Calculated properties

When CsMn2P2 (I4/mmm) is calculated with LDA, the total magnetic moment per atom is 0.7 μB/atom. When the (010) facet of ordered In₀.₄Al₀.₆P₀.₂As₀.₈ (#44) (film 4.1 angstroms in thickness) is calculated with GGA-PBEsol, the mean nearest-neighbor separation is 2.423 Å, the slab thickness d between the centres of the outermost atoms is 3.302 Å and the smallest interatomic separation is 2.358 Å. When ordered Zr₀.₅Ti₀.₅Si (#31) is calculated with PET-OMat-S (machine-learned potential), the Voigt–Reuss–Hill shear modulus is 87.76 GPa and the polycrystalline Young's modulus (Hill) is 217.8 GPa. When the (112̄0) facet of NiAs-type chromium antimonide (film 4.0 angstroms in thickness) is calculated with GGA-PBE, the WF is 5.1 eV. When an atomically thin sheet of ordered ZrSTe₀.₇₅Se₀.₂₅ is calculated with GGA-PBEsol, the calculated band gap is 0.0 eV. When Ni₃Cd₂Sn₂ (#12) is calculated with GGA-PBE, the formation energy per atom is -0.1 eV per atom. We ran GGA-PBEsol on Sn (tin) (#139) and found that its bulk modulus B_0 is 33 GPa. When Sn (I41/amd) is measured, the bulk modulus is 54.5 GPa. When Al₂InB₃Sb₃As₃ (#8) is calculated with r²SCAN, the density of states within about 0.4 eV of the Fermi energy is 0.078 states/eV per atom and the mixing enthalpy with respect to Cm Al₂InB₃Sb₆ and Cm Al₂InB₃As₆ is 90.62 meV per atom. When C (carbon) (#69) is calculated with r2SCAN+rVV10, the volume per atom is 9 A^3/atom. Measurements on it find a volume of 8.74 Å³/atom (diffraction). We ran GGA-PBEsol on the (10-10) surface of PtCu5 (P-3m1) (9.0 Å film) and found that its WF is 4.8 eV. We ran GGA-PBE on NaCaLaI₆ (#149) and found that its softest optical mode frequency at q = 0 (negative if unstable) is 31.89 cm-1. We ran r²SCAN on the (110) surface of ZnCdO2 (P4/mmm) (11.5 Å film) and found that its calculated lowest direct band-gap energy E_dir is 1.933 eV.